Computed values

| Compound | Space group | System | measured | Method | Remark | Electron affinity [eV] |
|---|---|---|---|---|---|---|
| AgCuIn2Te2Se2 | C2 | (20-1) surface, ending in Se over AgIn, from the bulk band edges | - | HSE | - | 4.71 |
| PbFCl-type zirconium oxide sulfide | - | (1 0 1) face, terminated by S over O, from the bulk band edges | - | r²SCAN | - | 5.24 |
| K2PbCr2O8 | R-3m, rhombohedral | (01-12) face, terminated by O over K, from the bulk band edges | - | r²SCAN | - | 3.87 |
| diindium pentatelluride(I) | - | (0 0 1) face, terminated by Te over Te and In, from the bulk band edges | - | r²SCAN+rVV10 | - | 4.12 |
| Ba2Al6O11 | Pnnm | (001) surface, ending in 2 O (out of AlO4) over 2 Al, from the bulk band edges | - | r²SCAN | - | 1.48 |
| Ba2PtHfO6 | Fm-3m, cubic | (1 1 0) face, terminated by half a layer of O over Ba2PtHfO2, from the bulk band edges | - | HSE | - | 3.23 |
| 3R-indium(II) selenide | - | (0001) face, terminated by Se over In, from the bulk band edges | InSe (layered, R3m): electron affinity = 4.45 eV (few layers) | HSE | - | 4.55 |
| PrHo3S6 | P21/m, monoclinic | (1 0 0) face, terminated by S over Ho, from the bulk band edges | - | r²SCAN | 4f levels left out | 4.02 |